C6H7Cl2N (P21/c): theory against experiment

### Volume
| source | value | notes |
|---|---|---|
| r2SCAN+rVV10 | 11.12 Å³/atom | calculated |
| experiment | 11.51 Å³/atom | 133 K, diffraction |